Computed values

BiNiTe (space group P3m1, No. 156), P_Bi, substitution level 1/9 / HSE06 hybrid DFT / electronic density of states near the Fermi level (within about 0.4 eV) 0.329 states/eV per atom
MoWNbSe6 (space group Cm, No. 8), two-dimensional (2D) nanosheet, 1 layer thick / HSE06+D3(BJ) / electronic density of states near the Fermi level (within about 0.2 eV) 0.358 states/eV per atom
Al2InPAs2 (space group P3m1, No. 156), Sn_Al (site 4 of 4), substitution level 1/16 / GGA-PBEsol (remark: doubtful: the moment doesn't fit the electron count, so bands are partly filled on this k-mesh) / computed HOMO-LUMO gap 0.000 eV
PdCs2H2 (space group Pnnm, No. 58) / HSE06 hybrid DFT / computed band gap 2.54 eV
VIr2Te3Se3 (space group Cm) / r2SCAN meta-GGA / formation enthalpy -0.43 eV per atom
Co7Ta6 mu phase, Ni_Co (6-fold site), substitution level 1/28 / GGA-PBEsol / electronic density of states near the Fermi level (within about 0.4 eV) 1.165 states/eV per atom
Y5SiSe5(010) surface (space group C2/m, No. 12), 8.5 Å thick film / HISS / computed band gap 0.00 eV
Ti4CoGe3 (space group I4/mcm), (101) surface, 8.8 Å film / HSE06 hybrid DFT / computed band gap 0.00 eV
Sn2Sr3BaO8 (space group Cm, No. 8) / PBE0 (remark: doubtful: it includes the strain energy of another functional's geometry) / excess enthalpy over a mechanical mixture of Cmce Sr2SnO4 and Cmce Ba2SnO4 10.50 meV atom⁻¹
zincblende SiGe, Zn_Si, substitution level 1/27 / r²SCAN+rVV10 (remark: doubtful: the moment doesn't fit the electron count, so bands are partly filled on this k-mesh) / total spin moment m_s of the cell 0.750 μ_B / largest local magnetic moment (spin contribution) 0.055 μ_B
Ga5BAs6 (space group P1, No. 1) / HLE16 / computed maximum gap around the Fermi energy 0.525 eV / computed HOMO-LUMO gap 0.525 eV
BaAg3In (space group I4mm), (100) surface, 10.0 Å film / r2SCAN meta-GGA / electronic density of states near the Fermi level (within about 0.2 eV) 0.376 states/eV per atom
Ti4RhCo (space group P4/mmm), (110) surface, 8.5 Å film / DFT-LDA / net spin moment 0.00 μB per atom
Pd4Mo (space group I4/m, No. 87), Mo_Pd (q = 0), 30-atom simulation cell, Mo-rich chemical potentials / r²SCAN+D3(BJ) / formation enthalpy 0.51 eV
Ru2MoNb3 (space group P4/mmm, No. 123) / r2SCAN meta-GGA (remark: doubtful) / electronic density of states near the Fermi level (within about 0.2 eV) 0.708 states/eV per atom
CoSb2-type IrN2, Pt_Ir, substitution level 1/12 / HSE06 hybrid DFT (remark: doubtful: it includes the strain energy of another functional's geometry) / substitutional energy 1.14 eV
Ag3AsO4 (space group P-1), neutral As interstitial, 32-atom cell / r²SCAN+D3(BJ) / computed maximum gap around the Fermi energy 0.361 eV / computed HOMO-LUMO gap 0.000 eV [experimental value: undoped Ag3AsO4 (P-43n): band gap = 1.6 eV (powder)]
Ni2LaSi2(100) surface (space group P4/nmm, No. 129), 8.1 Å thick film / r2SCAN meta-GGA / mean nearest-neighbour distance 2.437 Å / distance between the top and bottom atomic planes of the slab 6.173 Å / smallest interatomic separation 2.249 Å
Pd3Pt3Rh (space group R-3, No. 148), Pd_Pt (q = 0), simulation box of 28 atoms / r²SCAN+SOC / electronic density of states near the Fermi level (within about 0.4 eV) 1.497 states/eV per atom
beta-GaN, Ru_Ga, substitution level 1/16 / PET-OMat-S+D3(BJ) (machine-learned potential) / substitutional energy 4.47 eV
In3Y2La (space group P4/mmm, No. 123), Al_In (14-fold site), substitution level 1/12 / BEEF-vdW (remark: doubtful: it includes the strain energy of another functional's geometry) / substitutional energy 0.21 eV
SmOF (space group Pnma), (100) surface, 6.1 Å film / GGA-PBEsol / net spin moment 1.67 μB per atom
BiScBa2O6 (space group R-3, No. 148), Li_i (q = 0), simulation box of 30 atoms / r2SCAN meta-GGA / largest local magnetic moment (spin contribution) 0.183 μ_B
Ba2CoSi2O7 (space group P-421m), Cu substituting for Co, 1 in 4 / r2SCAN meta-GGA / cell parameter a 8.253 Å / lattice parameter c 5.379 Å / mean dopant-site bond length (CN = 4) 1.952 Å / relative change in mean atomic volume -0.015 %
NiPdGe (space group P-62m) / optB86b-vdW (remark: doubtful: it includes the strain energy of another functional's geometry) / formation enthalpy -0.33 eV per atom
Heusler Co2MnGe, Ir_Mn, 25% Ir doping / DFT-LDA / electronic density of states near the Fermi level (within about 0.4 eV) 0.736 states/eV per atom / spin polarization P close to the Fermi level -13.03 % / total spin moment m_s of the cell 18.2 μ_B / largest local magnetic moment (spin contribution) 2.943 μ_B
IrV3Zr2 (space group P63/mmc, No. 194) / r2SCAN meta-GGA / electronic density of states near the Fermi level (within about 0.4 eV) 0.948 states/eV per atom
Pt5Se9Te (space group P3m1, No. 156) / HSE12 / electronic density of states near the Fermi level (within about 0.4 eV) 0.153 states/eV per atom
MnZr5Sb3 (space group P63/mcm, No. 193), Ti_Zr (8-fold site), substitution level 1/20 / r2SCAN meta-GGA / electronic density of states near the Fermi level (within about 0.4 eV) 0.677 states/eV per atom / spin polarization P close to the Fermi level -6.87 % / largest local magnetic moment (spin contribution) 3.321 μ_B
ZnSc2Mg(110) surface (space group P4mm, No. 99), 6.6 Å thick film / r2SCAN meta-GGA / computed band gap 0.00 eV
Sc3Se, (001)-oriented film, ca. 8 Å thick / mBEEF / electronic density of states near the Fermi level (within about 0.2 eV) 1.083 states/eV per atom
Fr5Br4I(100) surface (space group Immm, No. 71), 7.9 Å thick film / r²SCAN+D3(BJ) / electron affinity 1.50 eV